Relaxed structures from a DFT study of Pd on Sr's site in SrTiO3 (Pm-3m)

They can include metastable forms and reference structures, such as a clean host or a free molecule. Learned potentials proposed many of the starting structures, and made any amorphous part.

A periodic cell (O36PdSr11Ti12, charge -1, atomic moments summing to 1 μB), relaxed in r2SCAN with forces of up to 0.20 eV/Å left:
60
Lattice="3.9067 7.8133 3.9067 3.9067 3.9067 -7.8133 -3.9067 7.8133 -3.9067" pbc="T T T"
O -0.001 9.881 -9.706
Sr 0.028 11.733 -7.863
O 2.006 9.793 -7.835
O 1.843 13.623 -7.848
O 3.89 5.613 -6.013
O -0.005 9.56 -5.95
O 3.883 13.518 -5.961
Ti 1.976 5.836 -5.889
O 2.142 7.794 -5.924
Ti -1.922 9.783 -5.896
Ti 1.993 9.758 -5.879
Ti 1.977 13.687 -5.863
O 2.096 15.62 -5.947
O -0.015 6.035 -5.823
O 5.65 7.789 -5.825
O 3.9 9.92 -5.838
O 1.778 11.712 -5.843
O 5.686 15.611 -5.829
O 2.037 5.909 -3.945
Sr 0.02 7.811 -3.927
Sr 3.916 7.832 -3.902
Pd -3.511 8.195 -3.925
O 1.878 9.704 -3.934
O 5.85 9.772 -3.924
O -1.818 9.889 -3.936
Sr 0.044 11.728 -3.924
Sr 3.932 11.724 -3.926
O 5.713 13.656 -3.939
O 2.003 13.752 -3.921
Sr 3.933 15.615 -3.945
O 1.912 17.477 -3.922
O 2.151 3.89 -2.063
O 2.122 11.715 -2.05
O -0.005 2.172 -1.971
O 0.017 5.661 -2.02
Ti -1.936 5.891 -1.99
Ti 1.967 5.861 -1.952
O -1.707 7.79 -1.969
O 3.892 9.593 -2.003
Ti -1.91 9.794 -1.959
Ti 1.992 9.772 -1.952
Ti 5.915 9.805 -1.998
O -0.015 13.443 -2.036
O 3.898 6.023 -1.906
O 1.775 7.805 -1.931
O -0.009 9.95 -1.895
O 5.633 11.7 -1.882
Ti 1.953 13.682 -1.935
O 1.72 15.605 -1.858
Sr 0.016 3.918 -0.009
O 1.908 5.774 -0.024
Sr 0.025 7.802 -0.001
Sr 3.933 7.822 0.013
O 1.99 9.821 -0.03
Sr 0.03 11.748 0.008
Sr 3.907 11.716 -0.004
O 1.972 13.528 -0.013
O 2.053 7.803 1.83
Ti 2.015 5.9 1.978
Ti 2.007 9.775 1.978

A periodic cell (O78PdSr25Ti26, charge -1, atomic moments summing to 1 μB), relaxed in r2SCAN:
130
Lattice="11.72 3.9067 0 0 11.72 -3.9067 3.9067 0 11.72" pbc="T T T"
O 3.89 9.59 -1.956
Ti 1.924 9.801 -1.972
Ti 9.747 9.769 -1.954
O 9.885 11.709 -1.959
O 7.776 13.505 -1.986
Ti 9.785 13.704 -1.993
O 1.784 7.794 -1.883
Ti 5.827 9.764 -1.944
O 7.782 9.917 -1.933
O 2.161 11.704 -1.937
O 5.674 11.716 -1.917
O 11.697 13.774 -1.895
Pd 0.386 0.403 0.003
O 2.054 2.076 -0.003
Sr 3.916 3.924 -0.002
Sr 7.827 3.907 -0.021
O 1.896 5.778 0.002
O 5.884 5.897 0
O 9.606 5.907 -0.013
Sr 3.887 7.822 0.004
Sr 7.792 7.818 -0.005
Sr 11.709 7.812 0.009
O 5.818 9.717 0.005
O 1.962 9.786 0.006
O 9.766 9.763 0.004
Sr 3.896 11.71 0.019
Sr 7.81 11.721 -0.012
Sr 11.696 11.723 -0.004
O 9.7 13.647 -0.003
O 11.685 5.631 1.827
Ti 5.872 1.949 1.95
O 5.992 3.903 1.899
O 3.878 5.704 1.918
Ti 9.77 5.821 1.921
O 2.069 7.8 1.917
O 7.796 9.611 1.942
O 5.977 11.714 1.891
O 11.695 13.53 1.917
Ti 9.748 13.666 1.93
Ti 1.973 1.959 1.972
O 3.881 2.116 2.024
O 1.752 3.891 2.013
O 9.526 3.891 2.001
Ti 1.94 5.856 1.955
Ti 5.861 5.855 1.955
O 7.785 6.009 2.016
O 5.695 7.81 2.012
O 9.913 7.798 1.951
Ti 9.761 9.745 1.957
Ti 1.934 9.774 1.956
Ti 5.844 9.768 1.973
O 3.886 9.898 1.989
O 11.698 9.91 1.978
O 9.605 11.713 1.967
O 1.84 1.915 3.895
O 5.883 2.002 3.91
Sr 3.892 3.916 3.923
Sr 7.788 3.901 3.908
Sr 11.706 3.905 3.889
O 5.782 5.789 3.906
O 1.962 5.882 3.906
O 9.828 5.874 3.891
Sr 3.88 7.808 3.903
Sr 7.799 7.815 3.911
Sr 11.702 7.822 3.934
O 9.722 9.74 3.907
O 5.861 9.849 3.917
Sr 3.885 11.724 3.934
Sr 7.809 11.716 3.882
Sr 11.707 11.732 3.909
O 13.611 13.638 3.905
O 9.78 13.697 3.901
O 3.88 1.814 5.804
O 9.878 3.902 5.829
O 7.792 5.717 5.795
Ti 9.749 5.855 5.845
O 5.975 7.804 5.786
O 13.784 7.807 5.823
O 3.874 9.557 5.802
O 11.692 9.617 5.841
O 9.883 11.714 5.834
Ti 9.765 13.675 5.847
Ti 5.841 1.953 5.857
O 7.788 2.085 5.905
O 5.704 3.896 5.928
O 13.514 3.901 5.881
Ti 5.839 5.88 5.857
Ti 13.651 5.87 5.886
O 3.883 5.992 5.897
O 11.692 5.993 5.914
O 9.599 7.809 5.871
Ti 5.811 9.788 5.899
Ti 9.733 9.77 5.862
Ti 13.645 9.796 5.863
O 7.78 9.921 5.867
O 13.494 11.708 5.869
Ti 13.695 13.712 5.884
O 11.683 13.805 5.887
O 5.619 11.702 5.987
O 5.788 1.849 7.818
Sr 3.881 3.927 7.81
Sr 7.804 3.915 7.795
Sr 11.71 3.904 7.81
O 9.681 5.822 7.803
O 5.879 5.924 7.809
O 13.689 5.881 7.801
Sr 3.882 7.841 7.829
Sr 7.805 7.812 7.813
Sr 11.706 7.81 7.823
O 5.883 9.618 7.825
O 13.622 9.746 7.809
O 9.753 9.793 7.812
Sr 7.796 11.725 7.802
Sr 11.707 11.721 7.807
O 9.681 13.631 7.812
O 13.617 13.627 7.81
O 7.776 1.775 9.702
O 5.998 3.9 9.683
O 13.744 3.903 9.707
O 3.884 5.699 9.735
O 11.682 5.707 9.696
O 9.893 7.806 9.726
Ti 5.857 1.991 9.759
O 3.87 2.174 9.752
O 9.587 3.897 9.793
Ti 5.85 5.89 9.771
Ti 9.77 5.861 9.759
Ti 13.691 5.856 9.798
O 7.789 5.999 9.812
O 13.477 7.814 9.764

A periodic cell (O78PdSr25Ti26, charge -1, atomic moments summing to 1 μB), relaxed in r2SCAN:
130
Lattice="11.72 3.9067 0 0 11.72 -3.9067 3.9067 0 11.72" pbc="T T T"
O 9.905 11.745 -2.092
Ti 1.94 9.802 -1.971
Ti 5.841 9.778 -1.95
Ti 9.765 9.771 -1.953
O 7.819 9.899 -1.97
O 2.195 11.73 -1.978
O 7.816 13.518 -1.982
O 11.733 13.859 -1.984
O 1.819 7.828 -1.879
O 3.916 9.62 -1.946
O 5.721 11.725 -1.882
Ti 9.735 13.696 -1.937
O 2.011 2.079 -0.011
Sr 3.908 3.914 -0.007
Sr 7.804 3.909 -0.008
O 9.797 5.691 -0.016
O 1.966 5.775 -0.006
O 5.841 5.947 -0.008
Sr 3.899 7.826 -0.009
Sr 7.802 7.824 -0.01
Sr 11.729 7.782 -0.011
O 5.876 9.692 -0.009
O 1.938 9.854 -0.009
O 9.759 9.902 -0.005
Sr 3.906 11.722 0.017
Sr 7.802 11.719 0.007
Sr 11.725 11.714 0
O 9.792 13.524 -0.008
Pd 11.322 3.902 0.395
O 2.069 7.81 1.843
O 9.905 7.802 1.806
Ti 1.938 1.917 1.939
O 6.012 3.916 1.867
O 11.733 5.693 1.948
O 7.816 6.027 1.914
O 7.822 9.641 1.947
O 3.906 9.883 1.946
O 11.722 9.89 1.939
O 5.966 11.721 1.877
O 11.719 13.578 1.947
Ti 5.835 1.959 1.963
O 3.918 2.123 1.953
O 1.814 3.908 2.043
O 3.908 5.729 1.961
Ti 1.945 5.848 1.954
Ti 9.745 5.835 1.969
Ti 5.855 5.865 1.951
O 5.731 7.815 2.011
Ti 1.954 9.761 1.958
Ti 5.86 9.768 1.973
Ti 9.771 9.754 1.951
Ti 9.765 13.666 1.957
O 9.659 11.716 2.077
O 9.5 3.913 2.208
O 1.953 1.873 3.901
O 5.867 2.028 3.897
Sr 3.894 3.907 3.907
Sr 11.72 3.904 3.921
O 5.874 5.799 3.894
O 9.776 6.019 3.899
Sr 3.902 7.82 3.901
Sr 7.794 7.831 3.925
Sr 11.721 7.819 3.918
O 9.782 9.638 3.896
O 5.871 9.829 3.89
O 13.667 9.88 3.904
Sr 3.921 11.729 3.924
Sr 7.796 11.723 3.923
Sr 11.719 11.727 3.915
O 13.664 13.544 3.894
O 9.776 13.792 3.895
Sr 7.75 3.911 3.965
O 9.849 3.909 5.727
O 13.761 7.822 5.744
O 9.84 11.722 5.743
O 7.82 2.05 5.844
O 11.718 5.943 5.849
O 3.907 5.953 5.845
O 5.941 7.817 5.777
O 3.914 9.654 5.794
O 7.823 9.838 5.833
O 3.908 1.858 5.856
Ti 5.857 1.961 5.886
O 5.774 3.914 5.915
O 7.817 5.781 5.859
Ti 5.848 5.894 5.864
Ti 9.762 5.861 5.861
Ti 13.669 5.873 5.865
O 11.723 9.694 5.863
Ti 5.819 9.814 5.898
Ti 9.743 9.763 5.859
Ti 13.661 9.793 5.867
O 5.85 11.728 5.857
Ti 9.757 13.679 5.862
O 11.721 13.749 5.864
Ti 13.691 13.718 5.865
O 13.584 3.908 5.957
O 9.696 7.814 5.98
O 13.598 11.73 5.988
O 5.876 1.898 7.796
Sr 3.913 3.923 7.806
Sr 7.802 3.906 7.827
Sr 11.714 3.913 7.809
O 9.774 5.753 7.806
O 5.851 5.947 7.805
O 13.663 6 7.802
Sr 7.809 7.819 7.814
Sr 11.73 7.817 7.816
Sr 3.909 7.859 7.809
O 5.927 9.66 7.799
O 13.683 9.65 7.813
O 9.758 9.876 7.806
Sr 7.794 11.726 7.797
Sr 11.706 11.723 7.803
O 9.759 13.589 7.805
O 13.687 13.85 7.798
O 13.697 3.913 9.537
O 7.822 1.885 9.745
O 3.916 2.09 9.696
O 5.964 3.918 9.676
O 7.814 5.983 9.75
O 9.889 7.819 9.663
Ti 5.834 1.938 9.803
O 3.907 5.754 9.772
O 11.724 5.781 9.78
Ti 13.701 5.837 9.774
Ti 5.855 5.866 9.769
Ti 9.78 5.87 9.766
O 9.687 3.916 9.852
O 13.575 7.818 9.897

A periodic cell (O36PdSr11Ti12, charge -1, atomic moments summing to 1 μB), relaxed in r2SCAN with forces of up to 0.12 eV/Å left:
60
Lattice="3.9067 7.8133 3.9067 3.9067 3.9067 -7.8133 -3.9067 7.8133 -3.9067" pbc="T T T"
O 1.865 11.722 -9.613
O 1.922 6.047 -7.825
O 1.971 9.632 -7.818
Sr -0.015 11.716 -7.827
O 1.965 13.815 -7.814
O 2.146 3.909 -6.045
O -1.79 7.817 -6.01
O 2.104 11.723 -5.996
Ti 1.945 5.884 -5.875
O 3.911 9.622 -5.874
Ti 1.949 9.773 -5.877
O 0.013 9.906 -5.879
O 0.011 13.538 -5.872
Ti 1.958 13.67 -5.871
O 3.914 13.82 -5.879
O 3.916 6.055 -5.831
Ti -1.978 9.748 -5.85
Ti 5.873 9.773 -5.844
O 5.697 11.721 -5.775
O 3.919 17.391 -5.833
O 1.811 7.814 -5.724
O 1.813 15.632 -5.721
O 1.966 2.1 -3.921
O 1.958 5.713 -3.924
O -1.9 5.938 -3.919
Sr -0.033 7.818 -3.902
Sr 3.903 7.814 -3.913
O 5.825 9.58 -3.913
O -1.901 9.692 -3.916
O 1.969 9.898 -3.916
Sr 0.004 11.721 -3.919
Sr 3.907 11.725 -3.898
O 1.974 13.547 -3.914
Sr 3.912 15.627 -3.923
Pd 7.575 11.725 -3.685
O -1.807 3.909 -2.088
O 2.101 7.816 -2.087
O -1.808 11.721 -2.087
Ti -1.98 5.871 -1.986
Ti 1.946 5.856 -1.959
O 0.014 5.993 -1.961
O 0.014 9.642 -1.956
Ti 5.863 9.745 -1.961
Ti -1.984 9.756 -1.986
Ti 1.945 9.774 -1.958
O 3.926 9.924 -1.954
O 3.925 13.525 -1.963
O 0.01 13.762 -2.001
Ti 1.924 13.696 -1.943
O 1.842 3.915 -1.838
O 1.835 11.718 -1.846
Sr 0.002 3.905 -0.016
O 1.958 5.982 -0.011
Sr 0.011 7.814 -0.024
Sr 3.891 7.81 0.022
O 1.962 9.643 -0.01
Sr 0.003 11.723 -0.017
Sr 3.897 11.721 -0.001
O 3.921 9.683 1.905
Ti 1.97 9.754 1.969

A periodic cell (O78PdSr25Ti26, charge -1, atomic moments summing to 1 μB), relaxed in r2SCAN:
130
Lattice="11.72 3.9067 0 0 11.72 -3.9067 3.9067 0 11.72" pbc="T T T"
O 2.084 7.809 -2.002
O 7.817 9.665 -1.958
Ti 9.766 9.746 -1.957
Ti 1.923 9.776 -1.969
Ti 5.848 9.769 -1.95
O 11.725 9.875 -1.952
O 5.986 11.725 -2.029
Ti 9.769 13.643 -1.963
O 5.761 7.816 -1.875
O 3.917 9.887 -1.948
O 1.872 11.722 -1.861
O 11.732 13.495 -1.905
O 7.829 13.815 -1.944
O 9.652 11.723 -1.833
O 2.005 1.957 0.002
O 5.872 2.033 0
Sr 3.911 3.903 -0.003
Sr 7.828 3.902 0.002
O 5.878 5.788 0
O 1.956 5.921 0.003
O 9.722 6.037 -0.007
Sr 3.902 7.822 -0.001
Sr 7.802 7.824 -0.005
Sr 11.734 7.798 -0.007
O 1.972 9.692 0.004
O 9.774 9.653 0.003
O 5.867 9.838 0
Sr 3.902 11.717 0.003
Sr 7.804 11.719 0.008
Sr 11.735 11.705 0.008
O 9.767 13.811 -0.011
Pd 11.479 3.901 0.23
O 9.948 3.909 1.782
O 9.872 11.722 1.843
Ti 1.926 1.933 1.941
O 2.092 3.914 1.895
Ti 9.777 5.878 1.942
O 3.918 5.982 1.949
O 5.986 7.81 1.896
O 2.051 11.718 1.875
O 7.82 13.572 1.943
Ti 9.77 13.677 1.949
O 11.722 13.773 1.944
O 3.918 1.835 1.956
Ti 5.851 1.953 1.959
O 5.747 3.908 2.019
O 7.828 5.721 1.958
Ti 1.963 5.844 1.957
Ti 5.866 5.858 1.951
O 11.732 6.045 2.005
O 1.852 7.812 2.034
O 3.915 9.66 1.961
O 11.726 9.651 1.951
Ti 1.956 9.763 1.955
Ti 5.865 9.77 1.972
Ti 9.771 9.77 1.955
O 7.822 9.877 1.954
O 5.766 11.717 2.014
O 9.649 7.814 2.072
O 5.864 1.883 3.907
O 1.976 2.034 3.911
Sr 3.903 3.897 3.911
Sr 7.792 3.902 3.924
Sr 11.722 3.904 3.891
O 9.762 5.722 3.895
O 1.96 5.771 3.907
O 5.866 5.917 3.902
Sr 3.906 7.819 3.908
Sr 7.797 7.824 3.926
Sr 11.729 7.822 3.922
O 5.874 9.711 3.906
O 9.78 9.874 3.903
Sr 3.906 11.722 3.932
Sr 7.811 11.725 3.917
Sr 11.73 11.73 3.913
O 9.768 13.575 3.9
O 13.671 13.765 3.905
O 13.746 11.713 5.75
O 5.951 3.902 5.804
O 11.721 5.768 5.845
O 9.845 7.806 5.751
O 7.819 9.686 5.847
O 3.911 9.783 5.815
O 5.957 11.719 5.793
O 11.722 13.586 5.847
O 3.913 2.04 5.875
Ti 5.86 1.953 5.879
O 3.913 5.778 5.859
Ti 5.856 5.876 5.859
O 7.818 5.938 5.853
Ti 9.763 5.855 5.853
Ti 13.677 5.86 5.863
O 5.795 7.807 5.901
Ti 5.827 9.797 5.896
Ti 9.749 9.766 5.861
O 11.723 9.841 5.861
Ti 13.671 9.78 5.862
Ti 9.767 13.673 5.861
Ti 13.689 13.689 5.881
O 9.68 3.904 5.964
O 13.595 7.814 5.953
O 9.689 11.717 5.952
O 5.882 2.004 7.813
Sr 3.917 3.906 7.814
Sr 7.803 3.901 7.827
Sr 11.73 3.907 7.814
O 5.866 5.811 7.81
O 13.663 5.767 7.813
O 9.771 5.952 7.806
Sr 3.913 7.827 7.808
Sr 7.812 7.816 7.814
Sr 11.726 7.805 7.814
O 9.765 9.677 7.81
O 5.916 9.759 7.815
O 13.684 9.883 7.813
Sr 7.783 11.721 7.819
Sr 11.707 11.71 7.806
O 13.626 13.503 7.807
O 3.911 1.931 9.716
O 9.86 3.907 9.681
O 13.764 7.826 9.651
Ti 5.839 1.937 9.802
O 7.821 2.036 9.764
O 5.783 3.914 9.813
O 13.569 3.909 9.837
O 7.823 5.759 9.767
Ti 13.702 5.842 9.79
Ti 5.869 5.863 9.769
Ti 9.781 5.861 9.763
O 11.721 5.959 9.757

A periodic cell (O36PdSr11Ti12), relaxed in r2SCAN:
60
Lattice="3.9067 7.8133 3.9067 3.9067 3.9067 -7.8133 -3.9067 7.8133 -3.9067" pbc="T T T"
O 2.035 11.69 -9.67
Pd 3.904 5.374 -7.813
Sr 0.022 7.825 -7.826
O 1.937 9.75 -7.806
Sr 0.02 11.723 -7.839
O 1.956 13.708 -7.815
O 5.755 11.688 -5.951
O 1.974 7.762 -5.901
Ti -1.893 9.758 -5.926
O 0.003 9.777 -5.852
Ti 1.973 9.802 -5.864
O 3.893 9.759 -5.852
O 1.964 11.709 -5.883
O -0.012 13.632 -5.876
O 3.903 13.703 -5.864
O 3.903 5.698 -5.811
Ti 1.887 5.855 -5.801
Ti 1.935 13.71 -5.819
O 1.917 15.602 -5.829
O 3.909 17.485 -5.819
Sr -0.013 3.916 -3.891
O 1.954 5.854 -3.9
Sr -0.026 7.816 -3.89
Sr 3.909 7.835 -3.907
O -1.907 9.592 -3.909
O 1.943 9.736 -3.917
O 5.815 9.682 -3.911
Sr -0.001 11.742 -3.905
Sr 3.912 11.723 -3.895
O 5.803 13.498 -3.903
O 1.95 13.618 -3.916
O 1.964 17.557 -3.9
O 2.063 15.577 -2.052
Ti -1.988 5.945 -1.991
O 0.005 5.857 -1.963
O 1.939 7.803 -1.951
O 3.898 9.725 -1.953
O -0.002 9.793 -1.955
Ti 1.997 9.798 -1.977
Ti 5.901 9.822 -1.996
O 1.97 11.697 -1.976
O -0.005 13.602 -1.997
O -1.883 3.85 -1.892
O 1.897 3.858 -1.92
Ti 1.953 5.888 -1.934
Ti -1.894 9.801 -1.895
O 5.773 11.669 -1.854
O 3.912 13.639 -1.945
Ti 1.911 13.725 -1.915
Sr 0.004 4.251 0.003
O 1.963 5.862 -0.012
Sr 3.917 7.816 0.004
Sr -0.001 7.854 -0.004
O 1.945 9.784 -0.002
Sr 0.006 11.784 0.001
O 1.996 13.59 0.003
O 1.892 3.867 1.882
O 3.908 9.582 1.898
Ti 1.905 9.786 1.902
Ti 1.998 5.945 1.997

A periodic cell (O36PdSr11Ti12, charge +2), relaxed in HSE06 with forces of up to 0.30 eV/Å left:
60
Lattice="3.9067 7.8133 3.9067 3.9067 3.9067 -7.8133 -3.9067 7.8133 -3.9067" pbc="T T T"
O 1.549 11.737 -9.919
Ti 1.959 9.715 -9.738
O 2.366 5.723 -7.796
Sr -0.01 7.851 -7.81
O -1.825 9.813 -7.844
O 1.835 9.828 -7.829
O 2.097 13.645 -7.838
Sr 0.016 11.73 -7.729
Pd 3.912 4.647 -7.079
O 2.353 3.927 -6.02
O -0.018 13.581 -5.955
O -1.824 7.777 -5.945
O 1.821 7.785 -5.915
O 3.881 9.674 -5.943
Ti -1.968 9.79 -5.912
O 2.024 11.709 -5.854
O 5.741 11.697 -5.914
O 1.842 15.619 -5.864
O 3.903 17.319 -5.932
Ti 1.794 5.95 -5.766
O 3.906 5.955 -5.756
Ti 1.993 9.813 -5.821
Ti 5.905 9.834 -5.789
Ti 2.03 13.681 -5.765
O -0.064 9.852 -5.692
O 3.94 13.751 -5.692
Sr -0.008 3.909 -3.859
O 1.826 5.819 -3.943
Sr -0.074 7.839 -3.89
O -2.356 9.613 -3.896
O 2.06 9.739 -3.92
O 5.754 9.684 -3.934
Sr 3.959 11.708 -3.917
Sr 0.045 11.78 -3.912
O 1.859 13.653 -3.937
Sr 3.92 7.86 -3.831
O -0.028 9.613 -2.112
O 3.934 13.505 -2.114
O 2.079 7.81 -1.963
Ti 5.986 9.72 -1.982
Ti 2.054 9.831 -1.963
O -1.857 11.684 -2.007
O 1.833 11.679 -1.99
O -1.83 3.89 -1.893
O 1.824 3.882 -1.911
Ti 2.004 5.913 -1.888
O -0.069 6.047 -1.882
Ti -1.791 9.862 -1.851
O 3.939 9.925 -1.881
O -0.01 13.704 -1.94
Ti 1.867 13.748 -1.873
Sr 0.031 3.983 0.012
O 2.002 5.863 -0.025
Sr 0.059 7.802 0.045
Sr 3.942 7.8 -0.008
O 1.825 9.774 -0.008
Sr 0.073 11.735 0.022
O 2.072 13.585 -0.038
O 3.897 9.687 1.674
Ti 2.059 9.724 1.899

A periodic cell (O36PdSr11Ti12, charge +1, net moment 1 μB), relaxed in HSE06 with forces of up to 0.12 eV/Å left:
60
Lattice="3.9067 7.8133 3.9067 3.9067 3.9067 -7.8133 -3.9067 7.8133 -3.9067" pbc="T T T"
O 1.557 11.708 -9.915
Ti 1.971 9.743 -9.726
Ti 2.047 13.771 -9.667
O -1.827 9.81 -7.856
O 2.34 5.733 -7.826
Sr 0.008 7.844 -7.796
Sr 3.941 7.872 -7.773
O 1.823 9.817 -7.833
O 2.12 13.64 -7.831
Sr 0.028 11.752 -7.75
Pd 3.903 4.598 -7.128
O 2.326 3.901 -6.011
O -1.809 7.769 -5.961
O -0.036 13.572 -5.963
O 1.784 7.8 -5.912
O 3.872 9.668 -5.943
Ti -1.949 9.797 -5.879
O 2.022 11.707 -5.867
O 5.733 11.691 -5.924
O 1.831 15.605 -5.863
O 3.898 17.288 -5.933
Ti 1.86 5.956 -5.755
Ti 2.01 9.816 -5.818
Ti 5.935 9.837 -5.779
Ti 2.047 13.69 -5.77
O -0.082 9.87 -5.693
O 3.931 13.751 -5.695
O 3.896 6.083 -5.622
Sr -0.001 3.911 -3.871
O 1.787 5.811 -3.929
Sr -0.072 7.841 -3.881
O -2.348 9.613 -3.929
O 2.044 9.741 -3.929
O 5.752 9.678 -3.943
Sr 3.986 11.72 -3.894
Sr 0.056 11.774 -3.892
O 1.863 13.641 -3.943
Sr 3.932 7.859 -3.826
O -0.061 9.613 -2.124
O 3.955 13.501 -2.121
O 2.059 7.804 -1.975
Ti 6.003 9.741 -1.961
O -1.833 11.696 -2.03
O 1.831 11.676 -1.993
O 0.005 13.712 -1.95
O -1.83 3.881 -1.91
O 1.804 3.88 -1.916
Ti 2.009 5.906 -1.883
O -0.081 6.046 -1.87
Ti 2.036 9.826 -1.948
O 3.916 9.908 -1.883
Ti 1.903 13.749 -1.874
O 2 5.862 -0.029
Sr 0.064 7.822 0.035
Sr 3.954 7.802 -0.011
O 1.805 9.768 -0.024
Sr 0.069 11.721 0.009
O 2.085 13.578 -0.047
O 3.893 9.684 1.643
Ti 2.086 9.736 1.928

A periodic cell (O36PdSr11Ti12), relaxed in HSE06:
60
Lattice="3.9067 7.8133 3.9067 3.9067 3.9067 -7.8133 -3.9067 7.8133 -3.9067" pbc="T T T"
Ti 1.867 9.815 -9.831
Ti 1.855 13.625 -9.794
O 0.074 9.673 -9.666
O 2.021 11.722 -9.695
O 2.154 5.903 -7.806
O 2.035 9.749 -7.789
O -1.911 9.765 -7.823
Sr -0.026 11.706 -7.822
Sr 3.87 11.719 -7.822
O 2.042 13.693 -7.786
O -1.864 7.813 -5.903
O 1.988 7.813 -5.851
O 0.042 9.759 -5.878
Ti 1.881 9.758 -5.926
O 1.946 11.723 -5.868
O 0.034 13.707 -5.883
Ti 1.89 13.672 -5.895
O 1.994 15.631 -5.855
O 2.141 3.912 -5.81
Ti 1.919 5.911 -5.815
Ti -2.046 9.72 -5.812
O 3.967 9.813 -5.793
O 3.978 13.635 -5.796
O 3.972 5.958 -5.72
O -1.862 5.824 -3.906
O 1.942 5.872 -3.908
Sr -0.072 7.826 -3.904
Sr 3.868 7.837 -3.89
O 6.034 9.73 -3.898
O -1.899 9.818 -3.9
O 1.948 9.76 -3.897
Sr -0.056 11.706 -3.929
Sr 3.53 11.728 -3.905
Pd 6.316 11.721 -3.899
O 1.962 13.679 -3.914
Sr 3.869 15.598 -3.911
O 0.068 2.05 -2.056
O -1.906 3.892 -1.96
O 2.027 3.928 -1.954
Ti 1.888 5.836 -1.967
Ti 1.868 9.749 -1.984
O 3.982 9.797 -1.976
O 0.051 13.591 -2.033
O 3.994 13.637 -2.011
O 0.045 5.857 -1.943
O 1.995 7.822 -1.939
Ti 5.835 9.71 -1.874
O 0.031 9.771 -1.949
O -1.921 11.739 -1.948
O 1.987 11.709 -1.932
Ti 1.84 13.712 -1.935
Sr -0.025 3.886 -0.037
O 1.963 5.862 0.009
Sr 3.88 7.794 0.023
O 1.965 9.755 0.008
Sr -0.024 11.743 -0.039
Sr 3.868 11.728 -0.029
Ti 1.911 5.794 1.906
O 2.134 7.813 1.926
Ti 1.926 9.836 1.883

A periodic cell (O36PdSr11Ti12, charge -1, net moment 1 μB), relaxed in HSE06 with forces of up to 0.13 eV/Å left:
60
Lattice="3.9067 7.8133 3.9067 3.9067 3.9067 -7.8133 -3.9067 7.8133 -3.9067" pbc="T T T"
Ti 1.932 9.762 -9.782
O 1.795 11.711 -9.76
Ti 1.935 13.725 -9.739
O 1.968 5.934 -7.81
Sr 0.009 7.808 -7.818
O -1.905 9.797 -7.808
O 1.897 9.75 -7.817
Sr 0.004 11.728 -7.814
Sr 3.901 11.731 -7.812
O 2.016 13.696 -7.824
Ti 1.959 5.847 -5.879
O -1.789 7.81 -5.933
O 3.9 9.641 -5.911
Ti -1.95 9.761 -5.885
Ti 1.966 9.759 -5.867
O 2.069 11.724 -5.885
O 5.696 11.724 -5.871
O -0.007 13.554 -5.918
O 3.897 17.407 -5.875
O 2.044 3.91 -5.845
O 1.802 7.829 -5.831
O -0.015 9.91 -5.808
Ti 1.96 13.686 -5.835
O 3.902 13.8 -5.817
O 1.819 15.622 -5.834
O 3.888 6.069 -5.733
O -1.842 5.817 -3.917
O 1.872 5.852 -3.895
Sr -0.007 7.822 -3.903
Sr 3.889 7.838 -3.88
O 5.777 9.71 -3.903
O -2.023 9.759 -3.917
O 1.995 9.79 -3.907
Sr -0.003 11.734 -3.909
Sr 3.906 11.725 -3.905
O 1.898 13.642 -3.916
Pd -3.563 8.07 -3.714
O -1.831 3.913 -1.97
Ti 1.938 5.864 -1.957
O 2.067 7.819 -1.967
O -0.015 9.643 -2.008
Ti 5.889 9.8 -1.994
O -1.826 11.719 -1.973
O 3.908 13.547 -2.017
O 1.817 3.916 -1.932
O -0.01 5.997 -1.882
Ti 1.948 9.788 -1.945
O 3.904 9.881 -1.904
O 1.827 11.716 -1.945
Ti 1.939 13.71 -1.92
O 0.004 13.753 -1.94
Sr 0.01 3.914 0.005
O 1.997 5.883 0.011
Sr 3.907 7.824 -0.01
O 1.884 9.757 -0.001
Sr 0.009 11.73 0.007
Sr 3.908 11.718 -0.009
O 3.893 9.674 1.861
Ti 1.996 5.917 1.974
Ti 1.987 9.751 1.977

A periodic cell (O36PdSr11Ti12, charge -2), relaxed in HSE06:
60
Lattice="3.9067 7.8133 3.9067 3.9067 3.9067 -7.8133 -3.9067 7.8133 -3.9067" pbc="T T T"
Ti 1.885 13.65 -9.821
O 1.967 11.729 -9.642
O 1.921 5.952 -7.806
O 1.921 9.738 -7.8
O -1.911 9.79 -7.804
Sr -0.017 11.719 -7.8
O 1.981 13.719 -7.796
Sr 3.895 15.614 -7.823
Ti 1.952 5.833 -5.892
O -1.807 7.824 -5.933
Ti -1.983 9.733 -5.852
O 3.9 9.688 -5.889
Ti 1.949 9.762 -5.881
O 2.044 11.73 -5.883
O 5.721 11.731 -5.891
O 0.002 13.599 -5.88
Ti 1.96 13.691 -5.88
O 1.958 3.917 -5.795
O 3.903 6.006 -5.762
O 1.861 7.828 -5.821
Ti 5.885 9.784 -5.83
O 0.008 9.865 -5.83
O 3.901 13.769 -5.828
O 1.865 15.632 -5.818
O 3.904 17.455 -5.835
O -1.844 5.822 -3.903
O 1.913 5.867 -3.896
Sr 0.011 7.815 -3.915
Sr 3.893 7.827 -3.898
Pd -3.698 7.906 -3.855
O 5.762 9.707 -3.895
O -1.898 9.849 -3.902
O 1.991 9.801 -3.895
Sr -0.005 11.733 -3.907
Sr 3.899 11.731 -3.909
O 1.935 13.655 -3.898
Sr 3.911 15.629 -3.924
O -1.878 3.918 -1.967
O 1.881 3.924 -1.954
Ti -2.009 5.89 -2.008
Ti 1.93 5.85 -1.955
O 2.03 7.824 -1.956
O 0.015 9.712 -1.977
Ti 5.867 9.806 -1.973
O -1.881 11.732 -1.953
O 3.911 13.61 -1.984
O 0 13.689 -1.983
O 0.01 5.94 -1.91
Ti 1.932 9.782 -1.947
O 3.909 9.842 -1.895
O 1.897 11.726 -1.931
Ti 1.929 13.708 -1.941
Sr -0.009 3.938 -0.009
O 1.982 5.877 0.003
Sr -0.004 7.821 -0.009
Sr 3.902 7.821 -0.012
O 1.915 9.761 0.005
Sr 3.897 11.722 0.001
O 3.907 9.765 1.855
Ti 1.983 9.744 1.98
